Computed values

Calculations on the neutral point defect Vac(Pu) (next to 6 S) in Pu4SeS3 (#221) (calculated in a cell of 32 atoms) with HSE06 yield a net spin moment of the cell of 80.01 μB and a largest spin moment on one atom of 4.880 μB. With r²SCAN, we obtain for a neutral Mg vacancy in MgGa6Al (P4/mmm) (32-atom cell, from the pure elements) a formation energy of 0.37 eV. Calculations on YSc2AlO6 (#146) with HISS yield a computed widest gap near the Fermi level of 7.181 eV and a computed gap between filled and empty levels of 7.181 eV. With rVV10, we obtain for a two-dimensional (2D) nanosheet of Mo2Se3Te (#6) (N = 2 layers) a density of states within about 0.2 eV of the Fermi level of 0.227 states/eV per atom. With HSE06, we obtain for Tl2MnSnTe4(100) (#121) (12.6 Å thick) (remark: not the ground state) a largest spin moment on one atom of 4.652 μB. With r²SCAN, we obtain for the neutral point defect P(i) in Ga2Al4P3Sb3 (#6) (calculated in a cell of 48 atoms) a largest shift of a host atom of 1.311 Å. Calculations on Mg2Pd10Al3Ga (Amm2) with SG4 yield a formation energy of -0.74 eV per atom. With r2SCAN+D3(BJ), we obtain for a neutral Zn-on-Zr antisite (next to 3 Sc, 12 Zn and 1 Zr) in ScZr3Zn8 (P3m1) (36-atom cell, from the pure elements) a formation energy of 0.26 eV. Calculations on the (100) surface of BaMnP (P4/nmm) (7.5 Å film) with HSE03 yield a computed band gap of 0.00 eV. With HSE06, we obtain for CoNi2Se4 (#12) (remark: doubtful: it includes the strain energy of another functional's geometry) a formation energy of -0.27 eV per atom. Calculations on Tl3AgH4 (#44) with WC yield a formation energy of 0.29 eV per atom. Calculations on CrAsTe (Pca21) with HSE12 yield a computed band gap of 1.27 eV. Calculations on the point defect Cl(O) in cubic perovskite BaNbO3 (substituted fraction x = 1/24) with GGA-PBEsol (remark: doubtful) yield a density of states within about 0.4 eV of the Fermi level of 0.286 states/eV per atom. With r²SCAN, we obtain for Hf substituting for Ti in Ti2PtCuAl2 (P-6m2) (1 in 16) (remark: doubtful: the cells may differ in a second way, such as a distortion that only some of them made, so their differences needn't come from the stated change) a lattice constant a of 4.288 Å, a lattice constant c of 5.740 Å, a mean distance from the doped site to its 14 nearest neighbours of 2.920 Å and a change in volume per atom of 1.965 %. Calculations on Sr2CoWO6 (#87) with LDA (remark: not the ground state) yield a density of states within about 0.2 eV of the Fermi level of 0.484 states/eV per atom, a spin polarisation near the Fermi level of -97.89 % and a largest spin moment on one atom of 2.558 μB. Measurements on Sr2CoWO6 (P21/c) find an ordered moment of 2.35 μB (powder, for Co, 4 K, neutron diffraction). With HSE06, we obtain for the point defect Se(Sb) (next to 4 Ga) in Ga3Al2P3Sb2 (#160) (substituted fraction x = 1/8) a density of states within about 0.4 eV of the Fermi level of 0.146 states/eV per atom. Calculations on the neutral point defect Vac(I) in Ag2HgI4 (#82) (calculated in a cell of 35 atoms) with r2SCAN+D3(BJ) yield a net spin moment of the cell of 1 μB and a largest spin moment on one atom of 0.257 μB. Calculations on the point defect Zn(Ni) in Zr5NiSb3 (#193) (substituted fraction x = 1/4) with r²SCAN yield a lattice constant a of 8.614 Å, a lattice constant c of 5.811 Å, a mean distance from the doped site to its 8 nearest neighbours of 2.777 Å and a change in volume per atom of 0.445 %. Calculations on the (11-20) surface of TaMoSi2C4 (P3m1) (7.8 Å film) with HSE06 (remark: doubtful: it includes the strain energy of another functional's geometry) yield a surface energy of 2.09 J/m². Calculations on Zr2IrP (#11) with HSE06 yield a density of states within about 0.2 eV of the Fermi level of 0.475 states/eV per atom. With optB88-vdW, we obtain for Ba7Al4Ge9 (#42) a density of states within about 0.4 eV of the Fermi level of 0.345 states/eV per atom. With LDA, we obtain for a sheet of ZrPt2S2Se4 (Cm) (4 layers) (remark: doubtful) an electron affinity of 5.14 eV. With r²SCAN, we obtain for Rh substituting for Al (site 2 of 2) in D022 NbAl3 (I4/mmm) (1 in 27) a density of states within about 0.4 eV of the Fermi level of 0.338 states/eV per atom. With LDA, we obtain for Ta2Au (#69) a density of states within about 0.2 eV of the Fermi level of 0.629 states/eV per atom and a mean Fermi velocity of 5.017 10⁵ m/s.